DFT results

| crystal | space group | system | observed | functional | remark | result |
|---|---|---|---|---|---|---|
| cubic MgRhCuSn | No. 216 | (110)-oriented surface, film thickness 6.7 Å | - | PBEsol | doubtful | near-Fermi-level density of states (DOS, window half-width ≈ 0.2 eV) 0.508 states/eV per atom |
| In5GaP4Sb2 | C222 | neutral Sb-on-P antisite, 24-atom cell, from the pure elements | - | PBEsol | doubtful: it relaxed to a cell whose proportions differ from the given one's by over 8% | formation enthalpy 0.4 eV |
| CsCl-type CaPd | Pm-3m | (110) surface, 14.7 Å film | - | HISS | doubtful: it includes the strain energy of another functional's geometry | surface energy σ 0.7 J/m^2 |
| triclinic Sr₄Ni₄Sb₃AsN₂ | No. 1 | - | - | r²SCAN | - | volumetric mass density 5.932 g/cm³; average nearest-neighbor distance 2.241 Å; a-axis lattice constant 6.453 Å; unit cell dimension b 6.474 Å; lattice constant c 8.200 Å; average distance d_avg from As to the 3 nearest atoms 2.377 Å |
| trigonal Mg₂LaAs₂ | No. 164 | Sr replacing La (Sr_La), 1 of 9 replaced | - | HSE06 | - | near-Fermi-level density of states (DOS, window half-width ≈ 0.4 eV) 0.261 states/eV per atom |
| trigonal InGeO₃ | No. 162 | (101̄0)-oriented surface, film thickness 18.5 Å | - | HSE06 | - | average nearest-neighbor distance 1.852 Å; separation of the film's two opposite outermost atomic planes 16.80 Å; minimum nearest-neighbour distance 1.775 Å |
| zinc-blende CdS | F-43m | - | band gap 2.42 eV (sphalerite, 298 K) | mBJ | - | theoretical widest band gap in the vicinity of the Fermi level 2.607 eV; theoretical E_gap (HOMO-LUMO) 2.607 eV |
| tetragonal SnS | No. 129 | - | SnS (Pnma): volume 24.54 Å³/atom (diffraction) | MACE-MPA-0 (machine-learned potential) | doubtful: it relaxed to a cell whose proportions differ from the given one's by over 8% | cell volume per atom 27 Å³ per atom |
| orthorhombic Ni₂Si | No. 59 | - | Ni2Si (Pnma): density 7.405 g/cm³ (X-ray) | r²SCAN | - | a-axis lattice constant 2.705 Å; unit cell dimension b 3.749 Å; lattice constant c 6.378 Å; volumetric mass density 7.469 g/cm³; average nearest-neighbor distance 2.266 Å; minimum nearest-neighbour distance 2.254 Å |
| monoclinic MgZr₃Sc₃Sn | No. 6 | - | - | r²SCAN | - | transverse elastic wave velocity in the polycrystal 2.832 km/s; elastic Debye temperature θ_D 331.2 K |
| Mg3BN3 | P4/mmm | Pb substituting for B, 1 in 8 | - | PBE0-1/3 | - | theoretical widest band gap in the vicinity of the Fermi level 1.839 eV; theoretical E_gap (HOMO-LUMO) 0.000 eV; net magnetic moment of the simulation cell (spin only) 1 μ_B; max. atomic spin moment m_s 0.269 μ_B |
| hexagonal Y₆ZnTe₂ | No. 189 | neutral Zn-on-Te antisite (Zn_Te), 27-site supercell | - | r2SCAN+SOC | - | near-Fermi-level density of states (DOS, window half-width ≈ 0.4 eV) 1.193 states/eV per atom |